[PET-OMat-S (machine-learned potential)] TiCrO4 (Pmn21): V/N = 11.3 A^3/atom
[LDA] IrPtGe2 (Pmn21), (100) surface, 7.3 Å film: density of electronic states g(E) within roughly 0.4 eV on either side of the Fermi level = 0.513 states/eV per atom
[PBEsol] Ga₂InAsSb₂ (112̄0) surface (P3m1), 4.3 Å film: surface energy σ = 0.46 J m-2
[TPSS] AlInNSb (R3m), substitutional selenium on the antimony site, 1 in 7 (remark: doubtful: it includes the strain energy of another functional's geometry): ΔE_sub = -1.71 eV
[PBE] α-cristobalite silica (001) surface, 7.1 Å film: surface energy σ = 1.90 J m-2 [experimental value: SiO2 (phase not stated): mean surface energy 0.2577 J/m² (powder, filler surface in air, sum of dispersion and polar components, gravimetric wetting measurement)]
[PBE] C54 titanium digermanide (001) surface, 6.6 Å film: surface energy σ = 1.53 J m-2
[PET-OMAD-S (machine-learned potential)] beta-tin nitride (0001) surface (P6₃/m), 5.2 Å film: surface energy σ = 1.70 J m-2
[PBE+D3(BJ)] palladium tantalum niobium sulfide (PdTaNbS₆) (Cm), neutral sulfur interstitial, 27-atom cell: maximum atomic displacement in the host lattice = 0.201 Å
[PBEsol] intermetallic CuAl₄ (001) surface (I4/m), 5.9 Å film: density of electronic states g(E) within roughly 0.2 eV on either side of the Fermi level = 0.566 states/eV per atom
[PBEsol] SnTiS₂Te₂ (P3m1), neutral tellurium-site vacancy (next to 3 Sn), 24-atom cell, from the pure elements (remark: doubtful: it includes the strain energy of another functional's geometry): ΔEf = 0.30 eV
[PBEsol] intermetallic NbW₂Mo₃ (C2/m): V/N = 15.8 A^3/atom
[HSE06@PBE] LaYO₃ (lanthanum yttrium oxide) (P3m1), (112̄0) surface, 5.7 Å film: computed VBM–CBM gap = 3.88 eV
[PBEsol] ordered AlAs₀.₅Sb₀.₅ (112̄0) surface (R3m), 8.4 Å film: ionization energy = 5.09 eV
[r²SCAN] HfTiMo2Si4 (C2/m), (100) surface, 6.3 Å film: average nearest-neighbour interatomic distance = 2.442 Å, geometric slab thickness excluding atomic radii = 4.763 Å, closest atom–atom distance = 2.341 Å
[PET-MAD-S 1.6 (machine-learned potential)] scheelite-type ZnCaF₄: V/N = 12.7 A^3/atom [experimental value: volume 13.00 Å³/atom (diffraction)]
[PBE] bismuth titanium tungsten oxide (Bi₂TiWO₈) (C2), substitutional nitrogen on the oxygen site (site 4 of 4), 12.5% N: cell parameter a = 7.199 Å, lattice parameter b = 11.61 Å, c-axis lattice parameter = 5.107 Å, average nearest-neighbor distance at the doped site = 2.002 Å, per-atom volume change ΔV/V0 = 2.992 %
[PBEsol] Ga₅BAs₆ (Pmm2), neutral gallium-site vacancy (site 2 of 3), 24-atom cell: computed energy gap between occupied and unoccupied states = 0.000 eV
[LDA] α-molybdenum disilicide (110) surface, 4.6 Å film: vacuum work function = 4.68 eV [experimental value: MoSi2 (I4/mmm): work function 4.73 eV]
[PBE+D3(BJ)] SnGeO4, (100) film, about 10 Å thick ({110} on the underlying tetragonal axes): computed VBM–CBM gap = 0.56 eV
[SevenNet-l3i5 (machine-learned potential)] 2H-MoS2 (P63/mmc), neutral S interstitial, 24-atom cell, S-rich (remark: doubtful: it includes the strain energy of another functional's geometry): ΔEf = 2.88 eV
[PBE] ε-iron (0001) surface, 7.7 Å film (remark: doubtful): vacuum work function = 5.14 eV [experimental value: Fe (β, Im-3m): work function 4.62 eV (relatively uncertain, photoemission)]
[PET-MAD-S 1.6 (machine-learned potential)] MoSiC₂ (P6₃mc): K0 = 213 GPa
[LDA] ordered Si₀.₅Ge₀.₂₅Sn₀.₂₅ (P3m1): density of electronic states g(E) within roughly 0.4 eV on either side of the Fermi level = 0.138 states/eV per atom
[PBEsol] full-Heusler AlFeCo₂, substitutional manganese on the iron site, 1 in 8: cell parameter a = 5.626 Å, doped-site bond distance d_avg, averaged over the 8 nearest neighbours = 2.455 Å, per-atom volume change ΔV/V0 = 0.049 %